First-principles data

- triclinic SnZnO₂ (P-1, triclinic), (001) face, 13.3 Å film: LDA ionization potential 5.64 eV
- tetragonal TiNi₃Zn₂ (P4/mmm, tetragonal), (101) face, 10.5 Å film: LDA work function 3.99 eV
- tetragonal Ti₂Ni₉Sb (P4/mmm, tetragonal): r2SCAN lattice constant a 3.617 Å, lattice constant c 10.81 Å
- tetragonal SrRh₂Ga₂ (P4/nmm, tetragonal), (100) face, 6.5 Å film: r2SCAN surface energy 1.23 J/m²
- trigonal phosphorus (P-3m1, trigonal): TASK density of states within about 0.2 eV of the Fermi level 0.131 states/eV per atom
- RbCrSe2 (P-3m1), (11-20) surface, 3.8 Å film: HSEsol net magnetic moment 0.75 μB per atom
- orthorhombic Na₂PtS₂ (Immm, orthorhombic), (010) face, 13.2 Å film: HISS+SOC (remark: doubtful: it includes the strain energy of another functional's geometry) surface energy 0.44 J/m²
- rhombohedral CaGe₂P₂ (R-3m, rhombohedral), neutral Arᵢ, 35-atom cell: v2-sregTM density of states within about 0.4 eV of the Fermi level 0.131 states/eV per atom
- monoclinic PdSnSe₃ (P2₁/m, monoclinic), nanosheet, 1 layer: HSE06+D3(BJ) calculated band gap 0.00 eV
- In2TeS (Ima2): HSE06 mean distance from S to its 2 nearest neighbours 2.488 Å
- rhombohedral cadmium bromide (R-3m, rhombohedral), nanosheet, 2 layers: rVV10 (remark: doubtful) hole mass (harmonic mean over directions) 0.933 m_e
- beta-TiCu₃: r2SCAN density of states within about 0.2 eV of the Fermi level 0.618 states/eV per atom
- rock-salt tin selenide, Pb_Sn, 1 in 16: HSE06 substitution energy -0.38 eV
- monoclinic IrBiO₄ (P2₁/c, monoclinic), (001) face, 11.0 Å film: N12 (remark: doubtful: it includes the strain energy of another functional's geometry) surface energy 0.70 J/m²
- A15 V3Au (Pm-3n), Ta substituting for Au, 1 in 8: LDA density of states within about 0.4 eV of the Fermi level 1.335 states/eV per atom
- orthorhombic RuGa₂ (Fddd, orthorhombic): TM (remark: doubtful: the cell isn't fully relaxed) formation energy -0.53 eV per atom [measured: formation enthalpy = -123 kJ/mol, or -0.4249 eV/atom (powder, high-temperature direct synthesis calorimetry)]
- monoclinic Y₄N₂SSe₂ (C2/m, monoclinic): HSE06 onset of strong absorption (10 per μm) 3.665 eV, reflectance at 589 nm 19.36 %, refractive index at 589 nm 2.571, extinction coefficient at 589 nm 0.000, refractive index at 193 nm 2.400, extinction coefficient at 193 nm 1.607
- tetragonal zinc tantalate (P4₂/mnm, tetragonal), Ru_Ta, 1 in 8: r2SCAN calculated widest gap near the Fermi level 1.268 eV, calculated gap between filled and empty levels 1.268 eV [measured: undoped ZnTa2O6 (Pbcn): band gap = 4.36 eV]
- tetragonal MnNi₆Zn (P4/mmm, tetragonal), Al_Zn, 1 in 4: PBEsol lattice constant a 4.967 Å, lattice constant c 3.501 Å, mean distance from the doped site to its 12 nearest neighbours 2.484 Å, change in volume per atom 0.027 %
- trigonal ZrMo₂SiC₄ (P3m1, trigonal), (11-20) face, 8.5 Å film: PBEsol calculated band gap 0.00 eV
- rhombohedral YLuO₃ (R-3, rhombohedral), (0001) face, 5.0 Å film: MACE-MPA-0 (machine-learned potential) surface energy 1.44 J/m²
- PbSnSe2 (P-1), As substituting for Se (next to 2 Pb and 4 Sn), 1 in 12: LDA (remark: doubtful: it includes the strain energy of another functional's geometry) substitution energy 1.01 eV
- orthorhombic sodium aurate (Cmcm, orthorhombic), neutral V_Au, 48-atom cell, from the pure elements: PBEsol formation energy 3.00 eV
- monoclinic barium pyrovanadate (C2/m, monoclinic), Pb_Ba, 1 in 6: HSE06 calculated widest gap near the Fermi level 4.166 eV, calculated gap between filled and empty levels 4.166 eV [measured: undoped Ba2V2O7 (P-1): band gap = 3.09 eV (powder, UV-visible absorption edge)]